First-principles data

SCAN run on Al3H3Mn2O14Si3 (P21/m, monoclinic) finished: isotropic shear modulus = 84.0 GPa, isotropic modulus of elasticity E = 212 GPa, Poisson's ratio of a randomly oriented polycrystal = 0.259, elastic modulus C11 = 233 GPa, elastic modulus C12 = 95.7 GPa, elastic modulus C13 = 88.0 GPa
MS2 run on ErVO4 (I41/amd) finished: isotropic shear modulus = 53.9 GPa, isotropic modulus of elasticity E = 144 GPa, Poisson's ratio of a randomly oriented polycrystal = 0.337, elastic modulus C11 = 259 GPa, elastic modulus C12 = 58.3 GPa, elastic modulus C13 = 97.0 GPa; vs measured: C11 256.6 GPa (Brillouin scattering), C12 53 GPa (Brillouin scattering), C13 79 GPa (Brillouin scattering)
r²SCAN run on α-NiS (P63/mmc, hexagonal) finished: isotropic shear modulus = 51.2 GPa, isotropic modulus of elasticity E = 133 GPa, Poisson's ratio of a randomly oriented polycrystal = 0.303, elastic modulus C11 = 194 GPa, elastic modulus C12 = 79.9 GPa, elastic modulus C13 = 72.6 GPa
RPBE run on hcp Os finished: isotropic shear modulus = 255 GPa, isotropic modulus of elasticity E = 626 GPa, Poisson's ratio of a randomly oriented polycrystal = 0.229, elastic modulus C11 = 710 GPa, elastic modulus C12 = 213 GPa, elastic modulus C13 = 208 GPa; vs measured: shear modulus 275.2 GPa (single crystal, Hill average of measured single-crystal constants), Young's modulus 620 GPa (hexagonal, 298 K), Poisson's ratio 0.25 (hcp), C11 749.5 GPa (single crystal, 300 K), C12 229.9 GPa (single crystal, 300 K), C13 217.8 GPa (single crystal, 300 K)
r²SCAN run on δ-AlHO2 (Pmn21, orthorhombic) finished: isotropic shear modulus = 147 GPa, isotropic modulus of elasticity E = 344 GPa, Poisson's ratio of a randomly oriented polycrystal = 0.168, elastic modulus C11 = 436 GPa, elastic modulus C12 = 72.8 GPa, elastic modulus C13 = 104 GPa; vs measured: shear modulus 145.2 GPa (single crystal, Brillouin scattering)
PBE0 run on F3MgNa (Pnma, orthorhombic) finished: isotropic shear modulus = 45.0 GPa, isotropic modulus of elasticity E = 112 GPa, Poisson's ratio of a randomly oriented polycrystal = 0.246, elastic modulus C11 = 140 GPa, elastic modulus C12 = 42.2 GPa, elastic modulus C13 = 50.0 GPa; vs measured: shear modulus 46.7 GPa (single crystal, Brillouin spectroscopy)
r²SCAN run on galenobismutite (Bi2PbS4) finished: isotropic shear modulus = 19.5 GPa, isotropic modulus of elasticity E = 49.1 GPa, Poisson's ratio of a randomly oriented polycrystal = 0.261, elastic modulus C11 = 43.6 GPa, elastic modulus C13 = 5.8 GPa, elastic modulus C33 = 80.6 GPa
OFR2 run on chalcopyrite CuGaTe2 (I-42d, tetragonal) finished: isotropic shear modulus = 27.5 GPa, isotropic modulus of elasticity E = 71.2 GPa, Poisson's ratio of a randomly oriented polycrystal = 0.294, elastic modulus C11 = 81.3 GPa, elastic modulus C12 = 45.9 GPa, elastic modulus C13 = 45.7 GPa; vs measured: Young's modulus 60.4 GPa (chalcopyrite, ultrasound)
vdW-DF3-opt2 run on CeCu2Si2 (I4/mmm, tetragonal) finished: isotropic shear modulus = 75.5 GPa, isotropic modulus of elasticity E = 187 GPa, Poisson's ratio of a randomly oriented polycrystal = 0.237, elastic modulus C11 = 214 GPa, elastic modulus C12 = 53.2 GPa, elastic modulus C13 = 84.7 GPa
PBE0 run on orthorhombic BeN2Si (Pna21, orthorhombic) finished: isotropic shear modulus = 188 GPa, isotropic modulus of elasticity E = 447 GPa, Poisson's ratio of a randomly oriented polycrystal = 0.190, elastic modulus C11 = 530 GPa, elastic modulus C12 = 129 GPa, elastic modulus C13 = 84.7 GPa
PBE0 run on rock-salt ClLi (Fm-3m, cubic) finished: isotropic shear modulus = 22.2 GPa, isotropic modulus of elasticity E = 54.7 GPa, Poisson's ratio of a randomly oriented polycrystal = 0.230, elastic modulus C11 = 56.4 GPa, elastic modulus C12 = 22.5 GPa, elastic modulus C13 = 22.5 GPa; vs measured: shear modulus 19.23 GPa (rock salt, 295 K, Hill average of measured single-crystal constants, ultrasonic pulse), Young's modulus 47.97 GPa (NaCl structure, polycrystal, 298 K, Voigt-Reuss-Hill average of single-crystal constants, from single-crystal elastic constants), Poisson's ratio 0.245 (298 K), C11 49.3 GPa (at room temperature, on a single crystal), C12 22.23 GPa (NaCl type, single crystal, 299 K, adiabatic)
vdW-DF-cx run on AlCTa2 MAX phase finished: isotropic shear modulus = 128 GPa, isotropic modulus of elasticity E = 318 GPa, Poisson's ratio of a randomly oriented polycrystal = 0.240, elastic modulus C11 = 353 GPa, elastic modulus C12 = 122 GPa, elastic modulus C13 = 135 GPa; vs measured: shear modulus 121 GPa (polycrystal, experiment), Young's modulus 292 GPa (polycrystal, experiment), Poisson's ratio 0.2 (211 MAX phase)
r²SCAN run on BaTiSi3O9 (P-6c2) finished: isotropic shear modulus = 61.6 GPa, isotropic modulus of elasticity E = 158 GPa, Poisson's ratio of a randomly oriented polycrystal = 0.281, elastic modulus C11 = 196 GPa, elastic modulus C12 = 68.8 GPa, elastic modulus C13 = 83.5 GPa
PBE0 run on FeOCl (Pmmn) finished: isotropic shear modulus = 13.8 GPa, isotropic modulus of elasticity E = 34.2 GPa, Poisson's ratio of a randomly oriented polycrystal = 0.241, elastic modulus C11 = 140 GPa, elastic modulus C12 = 48.1 GPa, elastic modulus C13 = 0.8 GPa
DFT-LDA run on HoMnO3 (P63cm, hexagonal) finished: isotropic shear modulus = 79.9 GPa, isotropic modulus of elasticity E = 210 GPa, Poisson's ratio of a randomly oriented polycrystal = 0.312, elastic modulus C11 = 247 GPa, elastic modulus C12 = 124 GPa, elastic modulus C13 = 148 GPa
r2SCAN0 run on hcp Ho (remark: perhaps far from converged in the k-mesh) finished: isotropic shear modulus = 37.7 GPa, isotropic modulus of elasticity E = 88.9 GPa, Poisson's ratio of a randomly oriented polycrystal = 0.181, elastic modulus C11 = 98.6 GPa, elastic modulus C12 = 30.3 GPa, elastic modulus C13 = 11.7 GPa; vs measured: shear modulus 26.7 GPa (low reliability), Young's modulus 64.8 GPa (hcp, 300 K), Poisson's ratio 0.231 (298 K), C11 76.5 GPa (hexagonal, single crystal, 298 K), C12 25.6 GPa (single crystal), C13 21 GPa (single crystal)
r²SCAN run on Ti2CS (P63/mmc) finished: isotropic shear modulus = 141 GPa, isotropic modulus of elasticity E = 338 GPa, Poisson's ratio of a randomly oriented polycrystal = 0.201, elastic modulus C11 = 352 GPa, elastic modulus C12 = 102 GPa, elastic modulus C13 = 104 GPa; vs measured: shear modulus 125 GPa (211 MAX phase), Young's modulus 292 GPa (hexagonal MAX phase, polycrystal, 298 K, sound velocities), Poisson's ratio 0.16 (ultrasonic pulse-echo sound velocities)
PBE+U run on NbFeSb (F-43m) finished: isotropic shear modulus = 82.2 GPa, isotropic modulus of elasticity E = 212 GPa, Poisson's ratio of a randomly oriented polycrystal = 0.290, elastic modulus C11 = 316 GPa, elastic modulus C12 = 94.7 GPa, elastic modulus C13 = 94.7 GPa
OFR2 run on CsCl-type CdTm finished: isotropic shear modulus = 32.3 GPa, isotropic modulus of elasticity E = 83.8 GPa, Poisson's ratio of a randomly oriented polycrystal = 0.298, elastic modulus C11 = 90.5 GPa, elastic modulus C12 = 58.3 GPa, elastic modulus C13 = 58.3 GPa
r2SCAN+D4 run on BaSO4 (Pnma) finished: isotropic shear modulus = 21.7 GPa, isotropic modulus of elasticity E = 58.3 GPa, Poisson's ratio of a randomly oriented polycrystal = 0.341, elastic modulus C11 = 101 GPa, elastic modulus C12 = 55.1 GPa, elastic modulus C13 = 35.6 GPa; vs measured: shear modulus 23.8 GPa (barite, isotropic polycrystal average), Young's modulus 57.8 GPa (barite, polycrystal, natural massive barite), Poisson's ratio 0.33 (barite)
revPBE+D3 run on B2 TiNi (Pm-3m) finished: isotropic shear modulus = 32.1 GPa, isotropic modulus of elasticity E = 90.9 GPa, Poisson's ratio of a randomly oriented polycrystal = 0.416, elastic modulus C11 = 195 GPa, elastic modulus C12 = 172 GPa, elastic modulus C13 = 172 GPa; vs measured: Young's modulus 83 GPa (austenite, approximate), Poisson's ratio 0.33 (austenite), C11 180 GPa (B2), C12 150 GPa (B2); TiNi (phase not stated): shear modulus 27 GPa (parent (austenite) phase)
AM05 run on GdB6 (Pm-3m) finished: isotropic shear modulus = 95.9 GPa, isotropic modulus of elasticity E = 243 GPa, Poisson's ratio of a randomly oriented polycrystal = 0.266, elastic modulus C11 = 477 GPa, elastic modulus C12 = 21.3 GPa, elastic modulus C13 = 21.3 GPa; vs measured: Young's modulus 209 GPa (polycrystal, 96.7% dense), C11 467 GPa (single crystal, 200 K, ultrasonic), C12 51 GPa (single crystal, 200 K, ultrasonic)
MS2 run on Na3Li(SO4)2·6H2O (R3c, rhombohedral) finished: isotropic shear modulus = 15.6 GPa, isotropic modulus of elasticity E = 40.6 GPa, Poisson's ratio of a randomly oriented polycrystal = 0.297, elastic modulus C11 = 58.2 GPa, elastic modulus C12 = 23.0 GPa, elastic modulus C13 = 20.8 GPa
r2SCAN+D3 run on alpha-Fe2O3 (R-3c, rhombohedral) finished: isotropic shear modulus = 88.6 GPa, isotropic modulus of elasticity E = 233 GPa, Poisson's ratio of a randomly oriented polycrystal = 0.318, elastic modulus C11 = 354 GPa, elastic modulus C12 = 169 GPa, elastic modulus C13 = 142 GPa; vs measured: shear modulus 92.8 GPa (hematite, isotropic mean value for mineral), Young's modulus 228 GPa (298 K), Poisson's ratio 0.318 (hematite, sample density 5.007 g/cm3, from sound velocities), C11 355.9 GPa (single crystal, 298 K, ultrasonic)